evGW@r²SCAN gives rhombohedral Cs3Li3As2 in No. 166 a calculated E_gap of 2.35 eV.
GGA-PBEsol gives BaAgAl6 in P4/mmm an E_form of -0.18 eV/atom.
r²SCAN predicts that orthorhombic YSc3As3S in No. 38 has an E_form of -1.82 eV/atom.
r²SCANh gives orthorhombic MnTe in No. 36 a mean atomic volume of 32.1 A^3/atom. Measurements on MnTe (P63/mmc) find a volume of 25.70 Å³/atom (300 K, diffraction).
r²SCAN predicts that rhombohedral MnGaF6 in No. 148 has a softest optical mode frequency at q = 0 (negative if unstable) of -1400 cm^-1.
PBEsol+DMFT predicts that tetragonal CuAgMnSiTe4 in No. 82 (on the lattice of CuAgHgSiTe4) has a calculated E_gap of 1.04 eV.
r²SCAN+rVV10 gives rhombohedral In2S3 in No. 166 (remark: without LO-TO splitting) a highest-frequency Γ mode without LO–TO splitting of 298 cm^-1. When In2S3 (tetragonal defect spinel, I41/amd) is measured, the highest zone-centre phonon is 367 cm⁻¹ (Raman scattering).
TM gives cubic ZrPt7 in No. 225 a mean atomic volume of 15.6 A^3/atom.